Calculated properties

With MACE-MPA-0 (machine-learned potential), we obtain for ordered YTa$_{0.5}$Nb$_{0.5}$O$_4$ (P2) an average volume per atom of 12.7 Å3/atom. Calculations on BiSbSeTe$_2$ (C2/m) with PET-OMat-S+D3(BJ) (machine-learned potential) yield an average volume per atom of 30.9 Å3/atom. Calculations on ordered Sn$_{0.5}$Si$_{0.5}$O$_2$ (C222$_1$) with SevenNet-0+D3(BJ) (machine-learned potential) yield an average volume per atom of 15.6 Å3/atom. With vdW-DF, we obtain for SrCu$_2$Sb$_2$ (P4/nmm) an average volume per atom of 24.8 Å3/atom. With PBEsol, we obtain for Si$_2$CSn (Cm) an average volume per atom of 17.6 Å3/atom. Calculations on Sn$_3$PbSe$_2$Te$_2$ (I4/mmm) with SevenNet-l3i5 (machine-learned potential) yield an average volume per atom of 30.9 Å3/atom. With PBEsol, we obtain for K$_4$ZnAs$_2$ (R$\bar{3}$m) an average volume per atom of 35.6 Å3/atom. In the lab, K4ZnAs2 (R-3m) shows a volume of 36.67 Å³/atom (293 K, diffraction). Calculations on YBi$_2$SbS$_6$ (Cm) with PBE+D3(BJ) yield an average volume per atom of 24.9 Å3/atom. Calculations on AgCu6 (C2/m) with PET-OMAD-S (machine-learned potential) yield an average volume per atom of 12.1 Å3/atom. With PBEsol, we obtain for W$_2$CrMoO$_{12}$ (Imm2) an average volume per atom of 13.6 Å3/atom. Calculations on trimagnesium diphosphide (Pn$\bar{3}$m) with PET-OMAD-S+D3(BJ) (machine-learned potential) yield an average volume per atom of 20.6 Å3/atom. When it is measured, the volume is 20.75 Å³/atom (diffraction). Calculations on PdPtTe$_2$ (C2/m) with PET-OMAD-S (machine-learned potential) yield an average volume per atom of 22.2 Å3/atom.